- In2AlPSb2 (Imm2): PET-OMAD-S (machine-learned potential) lowest zone-center optical phonon frequency (negative if imaginary) 38.09 1/cm
- TaTi2N3 (Immm): PBEsol atomic volume 9.7 Å³/atom
- copper antimony disulphide (CuSbS2) (P3m1): LDA (remark: without LO-TO splitting) highest Γ-point phonon frequency 344 1/cm; vs measured: CuSbS2 (chalcostibite, Pnma): highest zone-centre phonon = 335 cm⁻¹ (film, Raman)
- PtSTe, isolated sheet: PBE (remark: doubtful) CBM depth below vacuum 3.20 eV